Computed values

Ti2CN (Pmm2) | GFN1-xTB (tight binding) | mean atomic volume 10.2 Å3/atom
zinc-blende gallium nitride, ε_biax = +2% in the (001) plane | PET-MAD-S 1.6 (machine-learned potential) | mean atomic volume 11.6 Å3/atom [observed: unstrained GaN (P63mc): volume = 11.52 Å³/atom (diffraction)]
MoWP3Sb (Cm), using the WMoP3As cell parameters | TPSS | density of states within about 0.2 eV of the Fermi energy 0.176 states/eV per atom
VTaSe4 (P-6m2), -1.6% biaxial strain in the (0001) plane | r2SCAN | density of states within about 0.2 eV of the Fermi energy 0.443 states/eV per atom | spin polarization near EF 2.25 % | largest on-site spin moment 1.097 μ_B